DFT results

| crystal | symmetry | system | method | result | experiment |
|---|---|---|---|---|---|
| Bi$_{2}$Se$_{3}$ (dibismuth triselenide) | Pnma | (100) face, 17.5 Å film | DFT-HSE06 | computed smallest direct gap 1.591 eV | bulk Bi2Se3 (tetradymite, R-3m): band gap = 0.27 eV (298 K) |
| GaAs (gallium monoarsenide) | - | (110) face, 4.0 Å film | DFT-r2SCAN | electron affinity 3.59 eV | electron affinity = 4.14 eV ((110) face, photoemission) |